Formula  Case  Theory  Mean atomic volume [Å³/atom]  measured
zincblende cadmium monoxide  pressure: 12 GPa  SCAN  14.8  CdO (Fm-3m) at ambient pressure: volume = 12.95 Å³/atom (diffraction)